{"compound": "K2Ce(PO4)2", "space_group": "I4_1/amd, #141", "method": "vdW-DF3-opt2", "atomic volume [Å^3/atom]": 16.1, "measured": "volume 15.86 Å³/atom (diffraction)"}
{"compound": "KAg2SbS4", "space_group": "I-42m, #121", "method": "r2SCAN0", "atomic volume [Å^3/atom]": 25.4, "measured": "volume 25.01 Å³/atom (diffraction)"}
{"compound": "Pb7O4(BO3)Br3", "space_group": "C2/c, #15", "method": "optB88-vdW", "atomic volume [Å^3/atom]": 21.9, "measured": "volume 21.17 Å³/atom (293 K, diffraction)"}
{"compound": "NaBO2", "space_group": "R-3c, #167", "method": "RPBE", "atomic volume [Å^3/atom]": 12.2, "measured": "volume 11.08 Å³/atom (diffraction)"}
{"compound": "Rb3Ta2AsS11", "space_group": "Cc, #9", "method": "PBEsol", "atomic volume [Å^3/atom]": 25.8, "measured": "volume 25.67 Å³/atom (100 K, diffraction)"}
{"compound": "Cu2ZnSnSe4", "space_group": "I-42m, #121", "method": "r2SCAN", "atomic volume [Å^3/atom]": 23.1, "measured": "volume 22.93 Å³/atom (diffraction)"}
{"compound": "perovskite YFeO3", "method": "LAK", "atomic volume [Å^3/atom]": 11.5, "measured": "volume 11.19 Å³/atom (diffraction)"}
{"compound": "YB6", "space_group": "Pm-3m, #221", "method": "vdW-DF-cx", "atomic volume [Å^3/atom]": 9.8}
{"compound": "Tl2CdSnSe4", "space_group": "I-42m, #121", "method": "PBE+D3", "atomic volume [Å^3/atom]": 27.6}
{"compound": "EuZn2P2", "space_group": "P-3m1", "method": "vdW-DF3-opt2", "atomic volume [Å^3/atom]": 19.3}
{"compound": "K3Cu3Th2S7", "space_group": "Cmcm, #63", "method": "HSE06+D3", "atomic volume [Å^3/atom]": 22.2, "measured": "K3Cu3Th2S7 (Pbcn): volume 23.32 Å³/atom (273 K, diffraction)"}
{"compound": "cubic GaSb", "method": "BLYP", "atomic volume [Å^3/atom]": 32.0}